First-principles data

According to PBEsol, Fe5CoRh2 (I4/mmm) (-2.25% biaxial strain in the (001) plane) has a mean atomic volume of 12 Å^3/atom. At the HSE06 level, Cu2ZnSnS4 (I-4) (at 8 GPa) shows a mean atomic volume of 18 Å^3/atom. Experimentally, Cu2ZnSnS4 (I-4) at ambient pressure has a volume of 20.02 Å³/atom (293 K, diffraction). According to HSE06, trigonal MgHgS₂ (P3m1) has a mean atomic volume of 24 Å^3/atom. According to PBEsol, tetragonal TiNb₂Al (P4₂/mmc) has a mean atomic volume of 17 Å^3/atom. According to rev-vdW-DF2, monoclinic Zr₂TiPtSe₈ (P2/m) (at 1 GPa) has a mean atomic volume of 23 Å^3/atom. At the LDA level, tetragonal Sr₂FeO₄ (I4/mmm) (spins parallel) shows a mean atomic volume of 12 Å^3/atom. According to HSE06, orthorhombic CdP₂ (Pna2₁) has a mean atomic volume of 23 Å^3/atom. In experiments on CdP2 (Pna21), the volume is 23.07 Å³/atom (diffraction). At the PBEsol level, tetragonal YTaN₂O (P4mm) (at 5 GPa) shows a mean atomic volume of 13 Å^3/atom. According to SevenNet-l3i5 (machine-learned potential), monoclinic La₂YCu₃O₆ (C2/m) (-1.5% biaxial strain in the (001) plane) has a mean atomic volume of 17 Å^3/atom. At the MACE-MPA-0 (machine-learned potential) level, Co5NiTe8 (F-43m) shows a mean atomic volume of 21 Å^3/atom. According to r²SCAN+D3(BJ), trigonal HfSn₃S₆Te₂ (P3m1) has a mean atomic volume of 25 Å^3/atom. At the r2SCAN level, tetragonal CoCuAl₂ (I4/mmm) (+2% uniaxial strain along [110]) shows a mean atomic volume of 12 Å^3/atom. At the WC level, wurtzite CdTe shows a mean atomic volume of 34 Å^3/atom. As measured, CdTe (F-43m) has a volume of 34.01 Å³/atom (diffraction). According to r2SCAN, orthorhombic IrCr₂AsO₈ (Cmmm) (remark: doubtful) has a mean atomic volume of 10 Å^3/atom. At the EAM (force field) level, tetragonal AlW₈ (I4/mmm) shows a mean atomic volume of 16 Å^3/atom. According to PBEsol, cubic double perovskite Sr₂CrReO₆ (remark: doubtful) has a mean atomic volume of 12 Å^3/atom. According to PET-MAD-S 1.6 (machine-learned potential), monoclinic HfSi₄C₄Sn (Cm) (+3% biaxial strain in the (001) plane) has a mean atomic volume of 14 Å^3/atom. At the r²SCAN+rVV10 level, monoclinic Ca₂NiN₂ (C2/m) (+1% uniaxial strain along [010]) shows a mean atomic volume of 15 Å^3/atom. In the lab, unstrained Ca2NiN2 (I4/mmm) shows a volume of 15.56 Å³/atom (297 K, diffraction). At the PET-MAD-S 1.6+D3(BJ) (machine-learned potential) level, monoclinic C₇H₃IN₄ (P2₁) (at 1.5 GPa) shows a mean atomic volume of 12 Å^3/atom. In the lab, C7H3IN4 (P21) at ambient pressure shows a volume of 13.22 Å³/atom (100 K, diffraction). According to LAK, orthorhombic Ag₇In (Pmmm) has a mean atomic volume of 20 Å^3/atom. According to rVV10, monoclinic C₃H₆CrN₂O₆ (P2₁/m) has a mean atomic volume of 10 Å^3/atom. At the r2SCAN level, monoclinic K₄NiO₄ (C2/m) shows a mean atomic volume of 18 Å^3/atom. At the r2SCAN level, rhombohedral PdPt₂Sb₂ (R-3m) (-1% uniaxial strain along [11-20]) shows a mean atomic volume of 20 Å^3/atom. At the PBEsol level, orthorhombic BeHg₃SeTe₃ (Amm2) (at 1 GPa) shows a mean atomic volume of 29 Å^3/atom. According to SOGGA, cubic Mn₂RuIn (F-43m) has a mean atomic volume of 14 Å^3/atom. According to PBEsol, LuOH (R-3m) has a mean atomic volume of 12 Å^3/atom. According to rMS-RPBEl, Z-phase NbCrN (-0.5% uniaxial strain along [110]) has a mean atomic volume of 11 Å^3/atom. Measurements on unstrained NbCrN (P4/nmm) find a volume of 11.36 Å³/atom (diffraction). According to PBEsol, monoclinic Ba₂Bi₂O₅ (P2₁/c) (-0.75% uniaxial strain along [010]) has a mean atomic volume of 18 Å^3/atom. At the MACE-MPA-0 (machine-learned potential) level, rhombohedral ZnCuSi₂O₆ (R3) shows a mean atomic volume of 9 Å^3/atom. At the r²SCAN+rVV10 level, monoclinic Ca₄AgPd₃Zn₂ (C2) shows a mean atomic volume of 21 Å^3/atom. At the PET-OMat-S (machine-learned potential) level, MgZn2O3 (I-4m2) (+2% biaxial strain in the (110) plane) shows a mean atomic volume of 12 Å^3/atom. At the r2SCAN level, Au2AgCu2Zn2 (C2/m) shows a mean atomic volume of 15 Å^3/atom.